DFT results

With LDA, we obtain for CuPt-ordered InGaSb2 (R3m) (at 2 GPa) (remark: without LO-TO splitting) a highest-frequency Γ mode without LO–TO splitting of 227 cm-1.
Calculations on orthorhombic Pd2InSb (Pmn2_1) with r²SCAN yield a ΔEf of -0.51 eV atom⁻¹.
Calculations on monoclinic Cs4K2Mn2O5 (C2/m) with PBE+U yield an a of 7.250 Å, a lattice constant b of 12.51 Å, a c-axis length of 7.231 Å and an angle β between the conventional lattice vectors a and c of 90.00 °.
Calculations on Zn2SSe (R3m) with LDA yield an average volume per atom of 20.2 Å^3/atom.
Calculations on orthorhombic Hf3CN2 (Cmcm) with r²SCAN+rVV10 yield a density of states N(E) averaged over approximately EF ± 0.4 eV of 0.226 states/eV per atom.
Calculations on rhombohedral BiSb3Te6 (R-3m) with r²SCAN+D4 (remark: doubtful: it includes the strain energy of another functional's geometry) yield an energy relative to the ordered Pm structure of 0.040 meV/atom.
With GGA-PBEsol, we obtain for a sheet of GaS (on the lattice of GaSe) (remark: without LO-TO splitting) a highest-frequency Γ mode without LO–TO splitting of 329 cm-1.
With revPBE, we obtain for orthorhombic ordered Zr0.5Ti0.5S2 (P2_12_12) (remark: doubtful: it includes the strain energy of another functional's geometry) a relative total energy (P4/nbm phase taken as zero) of -128.6 meV/atom.
Calculations on tetragonal Ti2PtAg (P4/mmm) with GGA-PBEsol (remark: doubtful) yield a Fermi-surface average of vF of 3.031 10⁵ m/s.
With GGA-PBE, we obtain for B2 SiRu an average volume per atom of 12.7 Å^3/atom.
Measurements on CuInTe2 (I-42d) at ambient pressure find a volume of 29.33 Å³/atom (diffraction). Calculations on CuAu-ordered copper indium telluride (P-4m2) (at 2 GPa) with GGA-PBEsol yield an average volume per atom of 28.6 Å^3/atom.
Calculations on PbGeC2 (P-4m2) (+2% uniaxial strain along [110]) with PET-OMat-S (machine-learned potential) (remark: without LO-TO splitting) yield a highest-frequency Γ mode without LO–TO splitting of 609 cm-1.
In the lab, Ti (Im-3m) shows a volume of 17.68 Å³/atom (298 K, diffraction). With GFN1-xTB (tight binding), we obtain for beta-titanium an average volume per atom of 17.8 Å^3/atom.
Experiment gives BaZr0.5Sn0.5O3 (alloy, Pm-3m) a band gap of 4.2 eV (UV-vis diffuse reflectance at room temperature). Calculations on cubic Ba2ZrSnO6 (Fm-3m) with HSEsol yield a calculated minimum direct band gap of 5.944 eV.
With HSE06@PBE, we obtain for BaSrZr2O6 (Amm2) a calculated E_gap of 5.16 eV.
Calculations on rhombohedral ordered AlP0.25As0.5Sb0.25 (R3m) (+1% uniaxial strain along [0001]) with GFN1-xTB (tight binding) (remark: without LO-TO splitting) yield a highest-frequency Γ mode without LO–TO splitting of 406 cm-1.
With r²SCAN, we obtain for orthorhombic ordered Ta0.5Nb0.5WMo (Amm2) (+2% uniaxial strain along [010]) a density of states N(E) averaged over approximately EF ± 0.2 eV of 0.466 states/eV per atom.
Calculations on tetragonal Fe5Co4Pt2Ni3 (P4mm) with EAM (force field) (remark: without LO-TO splitting) yield a highest-frequency Γ mode without LO–TO splitting of 291 cm-1.
Calculations on monoclinic Ta3S4 (C2/m) (+1% uniaxial strain along [100]) with GGA-PBE yield an average volume per atom of 17.6 Å^3/atom.
In the lab, Ta (Im-3m) shows a C44 of 82 GPa (single crystal, 300 K), a Poisson's ratio of 0.342 (bcc), a longitudinal speed of sound of 4240 m/s, or 4.24 km/s (293 K), a transverse speed of sound of 2.03 km/s and a Debye temperature of 245 K (bcc, calorimetric, approximate). Calculations on bcc tantalum with GGA-PBE yield a C44 of 76.99 GPa, a VRH Poisson's ratio of 0.350, a longitudinal wave velocity of the polycrystalline aggregate of 4.157 km/s, a polycrystalline shear wave velocity of 1.999 km/s and a ΘD (elastic) of 254.0 K.
With optB88-vdW, we obtain for In2GaYN4 (Pm) (at 3 GPa) a conduction-band effective mass of 0.12 m0.
Calculations on hexagonal TaMnFe4 (P-6m2) with MACE-MPA-0 (machine-learned potential) (remark: without LO-TO splitting) yield a highest-frequency Γ mode without LO–TO splitting of 294 cm-1.
Calculations on orthorhombic KLaHf2O6 (Amm2) with MACE-MPA-0 (machine-learned potential) (remark: without LO-TO splitting) yield a highest-frequency Γ mode without LO–TO splitting of 763 cm-1.
With HSE, we obtain for monoclinic MnBi2SnO6 (Cm) a calculated E_gap of 0.00 eV.